Simulation summary

Within MACE-MPA-0 (machine-learned potential), cadmium hafnate (CdHfO3) [R3] (R3 configuration, 88% heteroatomic pairs) is found to have an energy of formation of -2.7 eV/atom. Zr2AlC MAX phase [P63/mmc] was studied in r2SCAN, where its lattice constant a equals 3.318 Å, its lattice constant c equals 14.60 Å, its density equals 5.284 g/cm³ and its mean distance to the nearest neighbour equals 2.486 Å. In experiments on Zr2AlC (P63/mmc), a = 3.323, c = 14.57 Å (powder XRD) and the density is 5.3 g/cm³ (theoretical density from lattice parameters). Within PBEsol, Ge4SiC [P3m1] (at 5 GPa) is found to have a volume of 17 Å³/atom. Within r2SCAN, SrCu [P63/mmc] is found to have a density of states within about 0.2 eV of the Fermi level of 0.553 states/eV per atom, a shear modulus (Hill average) of 12.12 GPa, a Young's modulus (Hill average) of 31.41 GPa, an elastic constant C11 of 57.82 GPa, an elastic constant C12 of 24.18 GPa and an elastic constant C13 of 9.51 GPa. Nb3CrAl2C2 [P3m1] was studied in PET-OMat-S (machine-learned potential) (remark: without LO-TO splitting), where its top optical phonon equals 646 cm-1. ZnSnS [P3m1] was studied in r2SCAN (remark: doubtful), where its lattice constant c equals 5.259 Å. Within AM05, YAl [Cmcm] (remark: doubtful: it includes the strain energy of another functional's geometry) is found to have an energy of formation of -0.4 eV/atom. Sc3C2 [P-3m1] was studied in PET-MAD-S 1.6 (machine-learned potential) (remark: doubtful: it relaxed to a cell whose proportions differ from the given one's by over 8%), where its bulk modulus equals 86 GPa.